DFT results

MgB₂C₂ in Cmce
functional: r2SCAN
compression modulus: 165 GPa

Ge₃Te₂Cl₆ in P1̄
functional: r²SCAN+rVV10
compression modulus: 9 GPa

Li₃AgPb₂Te₄ in P3̄m1
functional: r²SCAN+rVV10
compression modulus: 39 GPa

GeB₄Se₄ in I4̄
functional: r²SCAN+rVV10
compression modulus: 97 GPa

scandium oxyfluoride in P6̄m2
functional: r2SCAN
compression modulus: 131 GPa

Co₃AlO₆ in I4₁/amd
functional: r2SCAN
compression modulus: 204 GPa

AgAlGeSe₄ in I4̄
functional: r2SCAN
compression modulus: 36 GPa

rocksalt hafnium carbide in Fm3̄m
functional: r2SCAN
compression modulus: 246 GPa
experiment: bulk modulus 241 GPa (298 K)

Sn₂SbAs₃ in Imm2
functional: r²SCAN+rVV10
compression modulus: 58 GPa

Cs₂Cr₂Te₃ in P1̄
functional: r2SCAN
compression modulus: 12 GPa

orthorhombic CaZrO3 in Pnma
functional: r2SCAN
compression modulus: 163 GPa
experiment: bulk modulus 154 GPa (high-pressure diffraction)

Zr₃Te₂I₆ in P3̄m1
functional: r²SCAN+rVV10
compression modulus: 23 GPa

Ba4RuH10 in Cmmm
functional: r2SCAN
compression modulus: 36 GPa

Cu₃VSeS₃ in Cmc2₁
functional: r²SCAN+rVV10
compression modulus: 48 GPa

Tl₂Ta₄O₁₁ in C2/c
functional: r2SCAN
compression modulus: 182 GPa

CaIn₂Se₄ in Cccm
functional: r²SCAN+rVV10
compression modulus: 37 GPa